First-principles data

ordered InP₀.₅As₀.₅ [P-4m2], +3% biaxial strain in the (001) plane, other dimensions held / GGA-PBE / minimum optical phonon frequency ω_min at the Γ point (imaginary modes negative): 62.28 cm⁻¹
AlB₃N₄ [Imm2], at 1.5 GPa / PET-MAD-S 1.6+D3(BJ) (machine-learned potential) / minimum optical phonon frequency ω_min at the Γ point (imaginary modes negative): -214.6 cm⁻¹
HfNbC₂ [P4/mmm], +3% biaxial strain in the (001) plane / GGA-PBE / minimum optical phonon frequency ω_min at the Γ point (imaginary modes negative): 167.9 cm⁻¹
Cd₂HfSnO₆ [C2/m] / SevenNet-0+D3(BJ) (machine-learned potential) / minimum optical phonon frequency ω_min at the Γ point (imaginary modes negative): -47.32 cm⁻¹
AgPt₂BiO₄ [I4/mmm] / MACE-MPA-0 (machine-learned potential) / minimum optical phonon frequency ω_min at the Γ point (imaginary modes negative): 24.59 cm⁻¹
Al₂ScN₃ [P3m1], +1.5% uniaxial strain along [1-100] / GGA-PBEsol / minimum optical phonon frequency ω_min at the Γ point (imaginary modes negative): 81.66 cm⁻¹ / average ε∞: 5.541 / static refractive index n(0) averaged over directions: 2.354
KFeTi2O6 [P4/mmm] / GGA-PBE / minimum optical phonon frequency ω_min at the Γ point (imaginary modes negative): -273.9 cm⁻¹
La₂GeSiO₇ [Cm] / MACE-MPA-0 (machine-learned potential) / minimum optical phonon frequency ω_min at the Γ point (imaginary modes negative): 56.68 cm⁻¹
alpha-BiB₃O₆ [C2], -0.8% uniaxial strain along [001] / GGA-PBEsol / minimum optical phonon frequency ω_min at the Γ point (imaginary modes negative): 128.7 cm⁻¹ / average ε∞: 3.513 / static refractive index n(0) averaged over directions: 1.874 [experiment: unstrained BiB3O6 (C2): refractive index = 1.757 (single crystal, at 1064 nm, least principal value, 298 K); unstrained BiB3O6 (monoclinic, C2): electronic permittivity = 2.9 (single crystal, along b, 300 K, polarized IR reflectivity)]
wurtzite InAs [P63mc], -1% biaxial strain in the (11-20) plane / DFT-LDA / minimum optical phonon frequency ω_min at the Γ point (imaginary modes negative): 37.02 cm⁻¹
In₃AlP₂As₂ [Pmm2] / GGA-PBEsol / minimum optical phonon frequency ω_min at the Γ point (imaginary modes negative): 52.09 cm⁻¹
In₂GaSb₃ [Imm2] / PET-MAD-S 1.6 (machine-learned potential) / minimum optical phonon frequency ω_min at the Γ point (imaginary modes negative): 47.84 cm⁻¹